Simulation summary

* VTiCSi (P-3m1), uniaxially strained by -2.4% along [0001], zero transverse strain: HSE06 hybrid DFT theoretical band gap Eg 0.0 eV
* tin diselenide (SnSe2) (R-3m), +2% [11-20] uniaxial strain: HSE03 theoretical band gap Eg 0.9 eV [expt.: unstrained SnSe2 (phase not stated): band gap = 1.0 eV (indirect, bulk)]
* Rb2Sb2OSe3 (P1): mTASK theoretical band gap Eg 3.3 eV
* SnTeS4 (P2/m), applied [100]–[010] shear of +1.5%: DD-PBE0 theoretical band gap Eg 1.1 eV
* Ba2AsVN4 (P4mm), on the lattice of Ba2PVN4: DFT (PBEsol) theoretical band gap Eg 0.0 eV
* Sr2TeSeV4O16 (C2/m): DFT (PBEsol) theoretical band gap Eg 1.6 eV
* Ba3SrTaNbO9 (P3m1): HLE17 theoretical band gap Eg 3.4 eV
* GaB2N3 (P-6m2), fixed AlB2N3 cell: SCAN+rVV10 theoretical band gap Eg 0.0 eV
* V3RhPt4 (Amm2), at 4 GPa: vdW-DF-cx theoretical band gap Eg 0.0 eV
* ordered Zr0.5Ti0.5Si0.75Ge0.25Te (C2): HSE06 hybrid DFT theoretical band gap Eg 0.0 eV
* Rb2GeBr2I2 (I4/mmm): r2SCAN meta-GGA theoretical band gap Eg 1.4 eV
* Nb2CrHfC4 (C2/m), ISPIN = 1: r2SCAN meta-GGA theoretical band gap Eg 0.0 eV
* C11H17NO3 (P1): TASK theoretical band gap Eg 5.2 eV
* Co3MoSi5 (P3m1), fixed MoPt3Si5 cell: r2SCAN meta-GGA theoretical band gap Eg 0.0 eV
* ScZn4As2 (P42/mnm): HSE06 hybrid DFT theoretical band gap Eg 0.0 eV
* Mn4LaCaGe4 (P4/mmm): HSE03 theoretical band gap Eg 0.0 eV
* C6H6BrN (P2_1/m), at p = 3 GPa: PBEsol+D3 theoretical band gap Eg 3.5 eV
* Ru2La2MgLiSi4 (C222), +3% (001) biaxial strain, out-of-plane dimension fixed: HSE06 hybrid DFT theoretical band gap Eg 0.0 eV
* C5H4N2S2 (P2_1/m): HSE12s theoretical band gap Eg 1.5 eV
* AgPtIr2W4 (Pmm2), +1% (001) biaxial strain, out-of-plane dimension fixed: r2SCAN-L theoretical band gap Eg 0.0 eV
* ZrPt2S6 (C2/m): r2SCAN+rVV10 theoretical band gap Eg 1.0 eV
* C10H4N2S2 (P21/c), +1% biaxial strain in the (010) plane: HSE06+D3(BJ) theoretical band gap Eg 2.7 eV
* Pt6CaB2 (P6/mmm), at p = 4.5 GPa: DFT (PBEsol) theoretical band gap Eg 0.0 eV
* B11 AgTi (P4/nmm), +1.6% [110] uniaxial strain: LAK theoretical band gap Eg 0.0 eV
* Cr3Ge (Fm-3m), under biaxial strain of +0.5% in the (111) plane: r2SCAN meta-GGA theoretical band gap Eg 0.0 eV [expt.: unstrained Cr3Ge (A15, Pm-3n): band gap = 0 eV (a metal, no gap)]
* C4F6 (R-3m), under biaxial strain of +1% in the (0001) plane: r2SCAN meta-GGA theoretical band gap Eg 6.6 eV
* ordered Cd0.5Zn0.5Te (R3m), under biaxial strain of -1% in the (0001) plane: DFT (PBEsol) theoretical band gap Eg 0.7 eV
* SrLaPt2P2 (P-3m1), +1% biaxial strain in the (0001) plane: HSE06 hybrid DFT theoretical band gap Eg 0.0 eV
* Ti2SiGeO8 (I-4m2): DSH theoretical band gap Eg 5.3 eV
* SnAuSc (P6_3/mmc): HSE06 hybrid DFT theoretical band gap Eg 0.0 eV
* scheelite-type calcium molybdate, under biaxial strain of -2% in the (001) plane: HSE06@PBE theoretical band gap Eg 5.2 eV [expt.: unstrained CaMoO4 (tetragonal scheelite, I41/a): band gap = 4.5 eV (single crystal, optical absorption)]
* kyanite (Al2SiO5), uniaxially strained by -2.4% along [100], zero transverse strain: WC theoretical band gap Eg 5.9 eV [expt.: unstrained Al2SiO5 (kyanite, P-1): band gap = 9.4 eV (300 K, normal-incidence specular reflectance)]